First-principles data

Q: What does HSE06 give for Ba2InGaO5 in Cm, no. 8 (-0.5% biaxial strain in the (001) plane)?
A: The computed E_gap is 3.55 eV.

Task: estimate the PET-OMat-S (machine-learned potential) result for CdAsP in C2.
Answer: volume 24.8 Å³ per atom

Task: estimate the MACE-MPA-0 (machine-learned potential) result for Zn3PbTe4 in P-43m, no. 215 (on the lattice of Cd3PbTe4).
Answer: polycrystalline longitudinal sound velocity 2.480 km s⁻¹, polycrystalline transverse sound velocity 1.096 km s⁻¹ and Debye temperature derived from elastic moduli 107.3 K

Task: estimate the HSE06 result for TiHfCN in R3m, no. 160.
Answer: computed E_gap 0.00 eV

Task: estimate the r2SCAN+rVV10 result for SnTe in Pnma, no. 62 (+3.6% shear strain between [010] and [001]).
Answer: computed E_gap 0.28 eV
Measurements on unstrained SnTe (Fm-3m) find a band gap of 0.2 eV.

Task: estimate the HSE06+D3(BJ) result for RuO4 in C2/c, no. 15 (-3% biaxial strain in the (100) plane, other dimensions held) (remark: doubtful).
Answer: hole effective mass (harmonic mean over directions) 2.002 m_0

Q: What does HSE06+D3(BJ) give for NbSn2Se2S4 in C2/m, no. 12 (+0.75% biaxial strain in the (001) plane)?
A: The volume is 22.2 Å³ per atom.

Task: estimate the BEEF-vdW result for NbTe3 in Cmcm, no. 63.
Answer: DOS within ~0.2 eV of EF 0.480 states/eV per atom

Task: estimate the PET-OMat-S (machine-learned potential) result for Mn2Ni3 in R-3m, no. 166.
Answer: frequency of the lowest Γ-point optical mode (negative values denote imaginary frequencies) 95.44 cm-1

Q: What does HSE06 give for beta-BeO?
A: The length of lattice vector a is 4.601 Å, the c is 2.679 Å, the ρ is 2.929 g/cc, the average nearest-neighbor distance is 1.613 Å, the d_min(O–first shell) is 1.613 Å and the distance from O to its farthest first-shell neighbor is 1.667 Å.
As measured, it has a = 4.75, c = 2.74 Å (β, high-temperature phase, prepared at 2100 C, X-ray diffraction) and a density of 2.69 g/cm³ (rutile, high-temperature form, above about 2050 C).

Task: estimate the r2SCAN+rVV10 result for CuAlOSe in P4/nmm, no. 129 (at 1 GPa).
Answer: DOS within ~0.2 eV of EF 0.196 states/eV per atom

Task: estimate the r2SCAN+SOC result for AlPd6Te in P4/mmm (on the lattice of ScPd6Te).
Answer: DOS within ~0.2 eV of EF 0.555 states/eV per atom